With r²SCANh, we obtain for AgAl8H48Li7Rb16 (space group C2/m) a computed electronic band gap of 3.14 eV.
With HSE06+D3, we obtain for AsSeO4F3 (space group P212121) a computed electronic band gap of 4.86 eV.
Calculations on HgS2O7 (space group P-1) with HSE yield a computed electronic band gap of 4.49 eV.
With r²SCAN, we obtain for NNb12O42Sr14 (space group P-1) (treated as non-magnetic) a computed electronic band gap of 0.00 eV.
Calculations on O4STe (space group Cc) with HSE yield a computed electronic band gap of 4.30 eV.
Calculations on NaInS2 (space group R-3m) (start: r²SCAN) with GW (G0W0 from r²SCAN) yield a computed electronic band gap of 3.30 eV. Measurements on it find a band gap of 2.3 eV.
With HSE, we obtain for Be2F8PbTl2 (space group R-3m) a computed electronic band gap of 5.66 eV.
Calculations on W6Mo (space group R-3) with r²SCAN yield a computed electronic band gap of 0.00 eV.
With r²SCAN, we obtain for Ba3Br2Er2O5 (space group I4/mmm) (remark: 4f levels left out) a computed electronic band gap of 4.27 eV.
Calculations on F48Pb7Rb24Sb (space group P1) with HSE yield a computed electronic band gap of 1.36 eV.
Calculations on Ag2BInSe4 (space group I-4) with DD-RSH-CAM with spin-orbit coupling yield a computed electronic band gap of 1.82 eV.
Calculations on CsCu2Te6Y3 (space group C2/m) with HSE yield a computed electronic band gap of 0.96 eV.
Calculations on Al2O6W (space group P-31m) with HSE yield a computed electronic band gap of 3.89 eV.
Calculations on CCdFKO3 (space group P-6c2) with DD-r²SCANH with spin-orbit coupling yield a computed electronic band gap of 7.45 eV. Measurements on CCdFKO3 (P-6m2) find an optical gap of 5.11 eV (powder, diffuse reflectance).
Calculations on Mg2N3Nb (space group C2/c) with r²SCAN yield a computed electronic band gap of 1.65 eV.
Calculations on Al48Ge11O96Sn (space group C2/m) with HSE yield a computed electronic band gap of 5.90 eV.